Simulation summary

| Formula | Symmetry | Case | expt. | Theory | Remark | Result |
|---|---|---|---|---|---|---|
| cubic Mo3Al2C | P4132, No. 213 | Pt at the Al position (Pt_Al), 6.25% Pt substitution | - | DFT (r2SCAN) | doubtful: the cells may differ in a second way, such as a distortion that only some of them made, so their differences needn't come from the stated change | density of states within about 0.4 eV of the Fermi level 0.595 states/eV per atom |
| rhombohedral AgTlO2(11-20) surface | R-3m, No. 166 | 12.0-Å-thick slab | - | HSE03 | - | calculated band gap 0.53 eV |
| orthorhombic TiTaPt2Al4 | Pmm2, No. 25 | - | - | AM05 | - | density of states within about 0.4 eV of the Fermi level 0.682 states/eV per atom |
| tetragonal Mg6VCrO8 | P4/mmm, No. 123 | - | - | DFT (r2SCAN) | - | density of states within about 0.4 eV of the Fermi level 0.064 states/eV per atom; spin polarisation near the Fermi level 98.40 %; largest spin moment on one atom 3.375 μB |
| rhombohedral Mn3WO6 | R3, No. 146 | neutral Mn vacancy (V_Mn) (site 2 of 3), 40-site supercell, all Δμ = 0 relative to the elemental phases | - | AM05 | doubtful: it includes the strain energy of another functional's geometry | formation energy 0.67 eV |
| rhombohedral LaNiCu2 | R3m, No. 160 | neutral Cu vacancy (V_Cu) (6-fold site), supercell of 32 atoms | - | DFT (PBEsol) | - | density of states within about 0.4 eV of the Fermi level 0.608 states/eV per atom |
| rhombohedral B5PAs3Sb(11-20) surface | R3m, No. 160 | 6.8-Å-thick slab | - | DFT (PBEsol) | - | calculated smallest direct gap 0.615 eV |
| orthorhombic Tb2Co2Al(1 0 0) surface | Immm, No. 71 | 8.1-Å-thick slab | - | DFT (PBEsol) | - | work function 3.39 eV |
| trigonal Hf2Ni4ZnGa(11-20) surface | P-3m1, No. 164 | 10.1-Å-thick slab | - | r2SCAN+rVV10 | - | surface energy 2.37 J/m2 |
| TaNb3Ru4 | P4/mmm | (110) surface, 8.6 Å film | - | hybrid DFT (HSE06) | - | work function 4.70 eV |
| Ti3Ni | - | (001) film, about 8 Å thick, with Pt for the outermost Ni | - | DFT (r2SCAN) | - | density of states within about 0.2 eV of the Fermi level 0.966 states/eV per atom; spin polarisation near the Fermi level 24.04 %; largest spin moment on one atom 0.933 μB |
| tetragonal sodium gallate (NaGaO2) | I-42d, No. 122 | - | NaGaO2 (β-NaFeO2 type, Pna21): density 3.91 g/cm³ | hybrid DFT (HSE06) | - | lattice constant a 5.138 Å; lattice constant c 7.919 Å; density 3.962 g/cm³; mean distance to the nearest neighbour 1.971 Å; shortest distance between two atoms 1.849 Å |
| tetragonal HfPdZn4 | P4/mmm, No. 123 | - | - | DFT (LDA) | - | calculated band gap 0.00 eV |
| YMnAu4 | - | (110) film, about 8 Å thick, with Cu for the outermost Au | - | DFT (PBEsol) | - | largest spin moment on one atom 4.075 μB |
| rhombohedral VMo4(0001) surface | R-3m, No. 166 | 8.9-Å-thick slab | - | mBEEF | - | density of states within about 0.2 eV of the Fermi level 0.909 states/eV per atom |
| HBiSe2O6 | Cmc21 | sheet, 1 layer | - | r2SCAN+D3(BJ) | doubtful | electron affinity 2.42 eV |
| rhombohedral Pd6Ag2Cu3 | R-3m, No. 166 | Pt at the Pd position (Pt_Pd) (next to 6 Cu and 6 Pd), 16.7% Pt substitution | - | DFT (r2SCAN) | - | density of states within about 0.4 eV of the Fermi level 0.679 states/eV per atom |
| orthorhombic RuCoAl2 | Pmm2, No. 25 | neutral Ru vacancy (V_Ru) (next to 8 Al), 24-site supercell, all Δμ = 0 relative to the elemental phases | - | DFT (r2SCAN) | - | formation energy 1.61 eV |
| orthorhombic Ti4Cu4Al23Ga | Fmmm, No. 69 | - | - | hybrid DFT (HSE06) | - | density of states within about 0.4 eV of the Fermi level 0.252 states/eV per atom |
| rhombohedral Zn5SSe3Te(11-20) surface | R3m, No. 160 | 4.0-Å-thick slab | - | hybrid DFT (HSE06) | - | surface energy 0.23 J/m2 |
| orthorhombic MgHg4SeTe4(0 1 0) surface | Imm2, No. 44 | 9.1-Å-thick slab | - | hybrid DFT (HSE06) | - | electron affinity 4.24 eV |
| D022 niobium trialuminide | - | Cd at the Al position (Cd_Al) (site 2 of 2), 1 out of 27 | - | rMS-RPBEl | doubtful: it includes the strain energy of another functional's geometry | substitution energy 1.05 eV |
| stannite Cu2CdSiTe4 | I-42m, No. 121 | Ag at the Cu position (Ag_Cu), 1 out of 8 | - | DFT (r2SCAN) | - | substitution energy 0.11 eV |
| orthorhombic TiV5(1 0 0) surface | Cmmm, No. 65 | 8.6-Å-thick slab | - | r2SCAN+D3(BJ) | - | density of states within about 0.2 eV of the Fermi level 1.538 states/eV per atom |
| tetragonal TaFe2Pt(1 0 0) surface | I-4m2, No. 119 | 5.6-Å-thick slab | - | DFT (PBEsol) | - | surface energy 2.98 J/m2 |
| tetragonal Fe4Co3(1 0 0) surface | I4/mmm, No. 139 | 7.0-Å-thick slab | - | DFT (PBEsol) | - | work function 4.07 eV |
| triclinic Ta2WSnS8 | P1, No. 1 | - | - | HSE12s | - | density of states within about 0.4 eV of the Fermi level 0.304 states/eV per atom |
| trigonal Ta2NbWS8 | P3m1, No. 156 | neutral W vacancy (V_W), 48-site supercell, all Δμ = 0 relative to the elemental phases | - | DFT (LDA) | doubtful: it includes the strain energy of another functional's geometry | formation energy 6.34 eV |
| cubic thorium disulfide (ThS2) | Fm-3m, No. 225 | - | - | DFT (r2SCAN) | - | calculated band gap 2.93 eV |
| Mn2AgAl3 | P4/mmm | neutral Al-on-Mn antisite, 24-atom cell | - | DFT (PBEsol) | - | density of states within about 0.4 eV of the Fermi level 0.507 states/eV per atom; spin polarisation near the Fermi level -30.21 %; net spin moment of the cell 13.83 μB; largest spin moment on one atom 2.176 μB |
| FeCo2Ni4 | Cm | - | - | DFT (PBEsol) | - | volume 10.5 Å³/atom |
| orthorhombic Na2Ca2C3O9 | Amm2, No. 38 | - | optical gap 6.05 eV (powder, UV cutoff edge in diffuse reflectance) | MS0 | - | calculated widest gap near the Fermi level 5.417 eV; calculated gap between filled and empty levels 5.417 eV |